Calculated properties

With DFT-PBEsol, we obtain for rock-salt CaSe (space group Fm-3m) (+2.4% uniaxial strain along [111], other dimensions held) a strain-induced change in total energy of 3.746 meV per atom and a stress along the uniaxial loading direction (positive for tension) of 2.064 GPa. Calculations on tetragonal Al2NiRh (space group #123) with PET-OMat-S (machine-learned potential) yield an isotropic shear modulus μ (Hill approximation) of 73.53 GPa, an E_VRH of 193.1 GPa, an elastic tensor component C11 of 240.1 GPa, an elastic tensor component C12 of 125.3 GPa, an elastic tensor component C13 of 152.9 GPa and an elastic tensor component C33 of 208.6 GPa. With PBE+U, we obtain for hexagonal V2CaSr3O9 (space group #190) a lattice constant a of 5.710 Å and a unit-cell parameter c of 14.88 Å. Calculations on alpha-NaFeO2-type BiKS2 with revPBE yield a theoretical smallest valence-to-conduction band gap at the same k-point of 1.795 eV. In experiments on BiKS2 (alloy, Fm-3m), the band gap is 1.23 eV (diffuse reflectance). Calculations on monoclinic AlGa2PAs2 (space group #6) (+2% biaxial (001) strain at constant perpendicular cell length) with DFT-PBE yield a directional harmonic mean hole mass ⟨1/mh*⟩⁻¹ of 0.150 m_0. Calculations on Hf2Zr3C5 (space group R-3m) with PET-OMat-S (machine-learned potential) yield an isotropic shear modulus μ (Hill approximation) of 161.4 GPa, an E_VRH of 390.6 GPa, an elastic tensor component C11 of 436.4 GPa, an elastic tensor component C12 of 115.2 GPa, an elastic tensor component C13 of 124.1 GPa and an elastic tensor component C33 of 423.2 GPa. With DFT-PBE, we obtain for a sheet of ScGe2SbS5 an electron effective mass m* of 2.48 m_0. With DFT-PBEsol, we obtain for rhombohedral AuBiNAs (space group #160) (at p = 3 GPa) a lattice constant a of 3.808 Å, a unit-cell parameter c of 19.73 Å, a mass density of 9.951 g/cm3, an average distance from each atom to its closest neighbor of 2.296 Å and an average distance from the Bi site to its first coordination shell of 2.262 Å. With PBE0@PBE, we obtain for orthorhombic TlAsI4 (space group #65) (in the unit cell of TlSbI4) a theoretical E_gap of 1.72 eV. Calculations on Fe2Co2N (space group P4/mmm) (at 10 GPa) with optB88-vdW yield a net magnetic moment μ of 1.43 μB/atom. With DFT-PBE, we obtain for orthorhombic MnLi2SiO4 (space group #42) (-1% (100) biaxial strain) a maximum local spin moment of 4.743 Bohr magnetons. Calculations on AlB2-type TaB2 (space group #191) with DFT-r2SCAN yield a volume per atom of 9.1 A^3/atom. As measured, TaB2 (P6/mmm) has a volume of 8.81 Å³/atom (diffraction). With DFT-PBEsol, we obtain for rhombohedral Zr2CN (space group #166) (+1.5% (0001) biaxial strain) a DOS within ~0.2 eV of EF of 0.261 states/eV per atom and a Fermi-surface average of vF of 7.924 10⁵ m/s. With PBE+U, we obtain for monoclinic CrMn4SbO8 (space group #5) an E_form of -2.08 eV atom⁻¹. With DFT-PBEsol, we obtain for La2O3 (space group P-3m1) (on the lattice of Y2O3) a bulk modulus of 254 GPa. In experiments on unstrained La2O3 (A-type hexagonal, P-3m1), the bulk modulus is 113 GPa. Calculations on tetragonal BaO2 (space group #139) (uniaxial ε_[100] = +2%, ε⊥ = 0) with optB88-vdW yield an electron effective mass m* of 0.58 m_0. With DFT-r2SCAN, we obtain for monoclinic ordered Ta0.25Nb1.75CN (space group #5) (+2.4% (001) biaxial strain) a DOS within ~0.4 eV of EF of 0.532 states/eV per atom, a strain-induced change in total energy of 20.03 meV per atom and a direction-averaged in-plane stress σip (positive for tension) of 11.60 GPa. With HSEsol, we obtain for cubic BiCl3 (space group #221) a theoretical smallest valence-to-conduction band gap at the same k-point of 1.546 eV. Calculations on tetragonal BiLi3Te4 (space group #121) with DFT-r2SCAN yield a theoretical E_gap of 0.22 eV. Calculations on trigonal Te (space group P3121) (-1.5% biaxial strain in the (10-10) plane) with PET-MAD-S 1.6+D3(BJ) (machine-learned potential) yield a volume per atom of 34.9 A^3/atom. Experiment gives unstrained Te (P3121) a volume of 33.94 Å³/atom (diffraction). Calculations on trigonal ordered Sn0.5Ge0.5SSe (space group #156) with HSE03 yield a theoretical E_gap of 0.55 eV. Calculations on rhombohedral GaTlTe2 (space group #166) with PW91 yield a DOS within ~0.2 eV of EF of 0.261 states/eV per atom. Calculations on rhombohedral ordered Ga0.5Al0.5 (space group #166) (-3% (0001) biaxial strain) with rSCAN (remark: doubtful: the k-mesh, or the interpolation on it, may be too coarse) yield a volume per atom of 16.7 A^3/atom. With DFT (LDA), we obtain for CdSnS3 (space group R3m) a volume per atom of 20.5 A^3/atom.